Calculated properties

We ran r2SCAN on K2CrCl4 (#14) and found that its E_form is -1.9 eV atom⁻¹. Experiment gives K2CrCl4 (phase not stated) a formation enthalpy of -303.6 kcal/mol, or -1.881 eV/atom.

When CsCoFeO4 (C2) is calculated with r2SCAN+U, the energy of the lowest non-ferromagnetic order relative to the ferromagnetic state is -554 meV per magnetic atom.

We ran r2SCAN+rVV10 with independent particles and HSE06's gap, where absorption reaches 1 per μm on Tl2AgVS4 (Fddd) (gap: HSE06, wavelength: 589, thickness: 500) (remark: by direct transitions alone, 0.26 eV above the indirect gap) and found that its photon energy at which the absorption coefficient reaches 1 μm⁻¹ is 2.29 eV.

We ran r2SCAN+rVV10 on Ra2SbI (#166) and found that its volume per atom is 49 A^3/atom.

When AgSO3F (#4) is calculated with HSE06, the theoretical direct band gap is 4.88 eV.

We ran r2SCAN on YMg2Pd3 (#164) and found that its mass per unit volume is 7.05 g/cm3, its energy above the lowest-energy combination of other phases is 41 meV atom⁻¹, its energy of cohesion is 4.05 eV atom⁻¹ and its N(EF) is 0.44 per eV per atom.

We ran r2SCAN+rVV10 on CsMnAs (P4/nmm) and found that its maximum local magnetic moment is 4.09 μB, its spontaneous magnetization is 0.00 T and its energy of the lowest non-ferromagnetic order relative to the ferromagnetic state is -340 meV per magnetic atom. Experimentally, it has an ordered moment of 4.07 μB (powder, for Mn, 10 K, neutron diffraction).

We ran HSE06 on SrY2TiO6 (#4) and found that its theoretical direct band gap is 5.02 eV.

When Na2FeNS (#24) is calculated with r2SCAN, the mass per unit volume is 3.03 g/cm3, the energy above the lowest-energy combination of other phases is 250 meV atom⁻¹ and the energy of cohesion is 3.48 eV atom⁻¹.

When LaOs2B2 (#70) is calculated with r2SCAN, the theoretical energy band gap is 0.0 eV.

When Eu2BS3Br (#11) is calculated with r2SCAN+rVV10, the mass per unit volume is 5.09 g/cm3, the energy above the lowest-energy combination of other phases is 8 meV atom⁻¹ and the energy of cohesion is 4.87 eV atom⁻¹.

We ran PBEsol+U+V (U and V by linear response) on MnTaO3F (P41) (element: Mn) and found that its largest atomic magnetic moment from PBEsol+U+V is 4.13 μB.

We ran r2SCAN on Ce3Ni7Al13Ge6 (R3m) (remark: the magnetic order is undecided) and found that its magnetic moment per atom is 0.0 μB/atom.

When Cr2TaNbO8 (#44) is calculated with PBEsol, the theoretical energy band gap is 0.9 eV.

We ran PBE on SiB2O5 (#43) (ISPIN = 1) and found that its mass per unit volume is 1.08 g/cm3 and its energy of cohesion is 6.58 eV atom⁻¹.

When Li2CdGeS4 (Pmn21) is calculated with HSE06, the theoretical energy band gap is 3.5 eV. As measured, it has a band gap of 3.15 eV.